Calculated properties

According to DFT (PBE), FeCo2Pd (P4mm) (+1.2% biaxial strain in the (110) plane) has an electronic DOS in a window of about ±0.2 eV centered on the Fermi energy of 0.859 states/eV per atom, a mean Fermi speed of 3.400 10⁵ m/s, a spin polarization near E_F of -61.82 %, a maximum site-projected spin moment of 2.813 Bohr magnetons, an E_strain of 2.027 meV/atom and a mean in-plane stress σ_∥ (positive = tensile) of 2.283 GPa.

According to DFT (PBE), La3FeAl2O9 (P4/mmm) (-1.5% uniaxial strain along [001]) has an electronic DOS in a window of about ±0.4 eV centered on the Fermi energy of 0.203 states/eV per atom, an E_strain of 2.308 meV/atom and a σ_uniaxial (tensile > 0) of -4.140 GPa.

According to DFT (PBEsol), ScSn2NbO6 (P4/mmm) has a calculated lowest direct bandgap of 1.058 eV.

At the DFT (PBE) level, AuCuSn2 (P-3m1) (+0.8% biaxial strain in the (0001) plane) shows a calculated electronic band gap of 0.0 eV.

According to vdW-DF2, cubic BaZrO3 (Pm-3m) (+2.4% uniaxial strain along [111]) has a calculated electronic band gap of 2.9 eV. As measured, unstrained BaZrO3 (perovskite, Pm-3m) has a band gap of 5.0 eV (powder, optical spectroscopy).

According to MACE-MPA-0 (machine-learned potential), TiTa2C2Si (P-3m1) has a G_H of 61.78 GPa, an E_Hill of 166.8 GPa, an elastic stiffness constant C11 of 318.9 GPa, an elastic stiffness constant C12 of 124.8 GPa, an elastic stiffness constant C13 of 131.9 GPa and an elastic stiffness constant C33 of 257.7 GPa.

According to SevenNet-l3i5+D3(BJ) (machine-learned potential), ordered Sc0.8Ga0.2N (R-3m) has a K_0 of 208 GPa.

According to MACE-MPA-0 (machine-learned potential), wüstite (FeO) (remark: without LO-TO splitting) has a highest optical phonon frequency at Γ of 231 cm⁻¹. As measured, FeO (Fm-3m) has a highest zone-centre phonon of 320 cm⁻¹ (rock salt, inelastic neutron scattering).